First-principles data

formula & space group & case & method & remark & calculated band gap [eV] & measured \\
\hline
wurtzite HgS & P63mc & (11-20) surface, 6.2 Å film & HSE06 hybrid DFT & doubtful: the cells may differ in a second way, such as a distortion that only some of them made, so their differences needn't come from the stated change & 3.25 & bulk HgS (cinnabar (alpha), P3121): band gap = 2.1 eV (direct) \\
PdSe2 & Pa-3 & (111) face, 10.9 Å film & DFT (PBE) & - & 0.00 & bulk PdSe2 (layered pentagonal, Pbca): band gap = 0.5 eV (optical transmission and reflection) \\
Ge2ScGaTe5 & P3m1 & - & DFT-LDA & - & 0.00 & - \\
FePt & - & (110) slab, about 8 Å thick, with Mn for the outermost Fe & DFT (PBEsol) & - & 0.00 & - \\
Ti2PtNiSi2 & Pmc21 & (010) surface, 7.2 Å film & r2SCAN meta-GGA & - & 0.00 & - \\
LaPtGe & I41md & (110) face, 6.1 Å film & WC & - & 0.00 & bulk LaPtGe (I41md): band gap = 0 eV (a metal, no gap) \\
chalcopyrite NaPN2 & - & (110) face, 10.5 Å film & HSE06+D3(BJ)-ATM & - & 4.36 & - \\
ordered Sc0.5Al0.5N & P4/mmm & - & DFT (PBE) & - & 0.72 & - \\
Li3N & P6/mmm & - & r²SCAN+D3(BJ) & - & 1.48 & band gap = 2.18 eV (hexagonal alpha-Li3N, single crystal, optical measurement) \\
MgGeN2 & P3m1 & (11-20) face, 4.8 Å film & HSE06 hybrid DFT & - & 1.99 & MgGeN2 (Pna21): band gap = 4.28 eV (film, optical transmittance) \\
ZrS2 & P21/c & - & vdW-DF-cx & - & 0.47 & ZrS2 (1T, P-3m1): band gap = 1.68 eV \\
In2AlAs3 & P3m1 & - & HSE06 hybrid DFT & - & 0.76 & - \\